First-principles data

crystal	symmetry	method	remark	result	experiment
NH$_{4}$TcO$_{4}$	I4$_{1}$/a	HSE06	-	computed minimum direct energy gap 4.85 eV; computed band gap with SOC 4.85 eV	-
SnGeS2	Pmm2	r²SCAN	-	Sn-site V$_{zz}$ 5.52 ×10²¹ V/m²; asymmetry parameter of the electric field gradient at Sn 0.50; Ge-site V$_{zz}$ 4.16 ×10²¹ V/m²; asymmetry parameter of the electric field gradient at Ge 0.84; Ge NQCC (absolute value) 19.7 MHz; Ge NQR frequency ν$_{NQR}$ (highest line) 3.09 MHz	-
HfCoRhCu	Pmmm	r²SCAN	-	Cu NQCC (absolute value) 12.7 MHz; Cu NQR frequency ν$_{NQR}$ (highest line) 6.78 MHz	-
SrCu$_{2}$Sb$_{2}$	C2/m	r²SCAN	-	Sr-site V$_{zz}$ -0.75 ×10²¹ V/m²; asymmetry parameter of the electric field gradient at Sr 0.10; Sr NQCC (absolute value) 5.52 MHz; Sr NQR frequency ν$_{NQR}$ (highest line) 0.919 MHz; Cu-site V$_{zz}$ -2.08 ×10²¹ V/m²; asymmetry parameter of the electric field gradient at Cu 0.69	-
Mg$_{3}$AgBi	P2$_{1}$/m	r²SCAN	-	worst-axis resistivity scaling figure of merit ρ$_{0}$ × λ 25.4 ×10⁻¹⁶ Ω m²	-
Sm$_{2}$Cu$_{2}$In	P4/mbm	r²SCAN	metallic, and in good metals electrons carry most of the heat	B/G 2.68; longitudinal elastic wave velocity (v$_{l}$) 3.65 km s⁻¹; v$_{t}$ 1.82 km s⁻¹; v$_{m}$ 2.05 km s⁻¹; θ$_{Debye}$ 217 K; minimum lattice thermal conductivity κ$_{min}$ 0.52 W m⁻¹ K⁻¹	-
Ti$_{4}$BiN	Cmcm	r²SCAN	-	worst-axis resistivity scaling figure of merit ρ$_{0}$ × λ 50.9 ×10⁻¹⁶ Ω m²	-
Ta$_{3}$Ir$_{4}$Ga	Pmmm	r²SCAN	-	intensity reflection coefficient at 450 nm 54 %; intensity reflection coefficient at 550 nm 50 %; intensity reflection coefficient at 633 nm 48 %; intensity reflection coefficient at 650 nm 47 %	-
Pd$_{6}$BAs$_{2}$	P2$_{1}$/c	r²SCAN	-	d$_{NN}$(Pd–B) 2.08 angstrom; d$_{NN}$(Pd–As) 2.53 angstrom	-
SrPd$_{2}$Al	R$\bar{3}$m	r²SCAN	-	Sr-site V$_{zz}$ -8.08 ×10²¹ V/m²; asymmetry parameter of the electric field gradient at Sr 0.00; Sr NQCC (absolute value) 59.6 MHz; Sr NQR frequency ν$_{NQR}$ (highest line) 9.93 MHz; Pd-site V$_{zz}$ 6.69 ×10²¹ V/m²; asymmetry parameter of the electric field gradient at Pd 0.00	-
ScPd$_{6}$Au$_{2}$	P4$_{2}$/mnm	r²SCAN	-	average interband ε₂ between 800 and 2500 nm 33	-
Hf$_{6}$In$_{2}$N	P$\bar{3}$m1	r²SCAN	-	⟨V$_{Bader}$⟩(Hf) 18.5 Å3; ⟨V$_{Bader}$⟩(In) 26.5 Å3; ⟨V$_{Bader}$⟩(N) 11.7 Å3	-
TiZnBi	I4/mmm	r²SCAN	-	shear modulus 42.0 GPa; Young's modulus E 105 GPa; Poisson's ratio σ 0.25; density 8.73 g/cm^3; inverse volume compressibility 71.3 GPa; universal anisotropy factor A$_{U}$ 0.18	-
Ca$_{2}$Ni$_{3}$Rh	R$\bar{3}$m	r²SCAN	-	width of the hyperbolic region 0.00 eV; average interband ε₂ between 800 and 2500 nm 48	-
KNa$_{2}$HgF$_{6}$	R3	r²SCAN	-	Curie temperature 19 K; molecular-field ordering temperature 24 K; Curie–Weiss temperature 24 K; magnon energy bandwidth 17 meV	-
Ni$_{6}$BAs$_{2}$	P$\bar{6}$2m	r²SCAN	-	L* (CIELAB colour) 80; CIE a* 2; b* 3; CIE 1976 a,b chroma 4	-
BaSrTiS4	P21/m	r2SCAN+rVV10	-	elastic tensor component C$_{11}$ 63.5 GPa; elastic tensor component C$_{12}$ 18.0 GPa; elastic tensor component C$_{13}$ 33.5 GPa; elastic tensor component C$_{22}$ 57.3 GPa; elastic tensor component C$_{23}$ 20.2 GPa; elastic tensor component C$_{33}$ 84.2 GPa	-
C$_{13}$H$_{13}$BrCuN$_{2}$O$_{2}$	P$\bar{1}$	r2SCAN+rVV10	-	electron density-of-states effective mass 15 m_e; N$_{c}$ at room temperature 1.4e+21 cm^-3; E(next same-spin CB) − E(lowest CB) 0.25 eV; hole eff. mass 45 m_e; hole DOS effective mass 14 m_e; N$_{v}$ at room temperature 1.4e+21 cm^-3	-
LuPuO4	P4/mmm	r2SCAN+U	-	magnitude of the Pu spin magnetic moment with spin-orbit coupling 2.77 Bohr magnetons; spin contribution to the total magnetic moment with SOC 2.86 μB per formula unit	-
V2CrZn	P4/mmm	r²SCAN	-	bulk modulus B 169 GPa	-
Mg$_{2}$GeO$_{4}$	Imma	r2SCAN shifted to the HSE06 gap	-	static refractive index n(0) 1.74; high-frequency dielectric constant 3.04; refractive index at a wavelength of 589 nm 1.76; long-wavelength refractive-index anisotropy 0.035; birefringence value (Δn) at λ = 589 nm 0.037; Abbe no. 53	Mg2GeO4 (Fd-3m): refractive index = 1.769 (powder, at 589 nm, grain immersion in white light)
Tm$_{3}$Ni$_{7}$B$_{2}$	P6$_{3}$/mmc	r²SCAN	-	E$_{form}$ -0.56 eV per atom	-
BaYPdS$_{3}$	Cmcm	HSE06	-	computed E$_{g}$ 0.00 eV	-
Na$_{3}$Sc$_{2}$TcO$_{6}$	C2/m	r²SCAN	-	net spin moment 0.00 Bohr magnetons per atom	-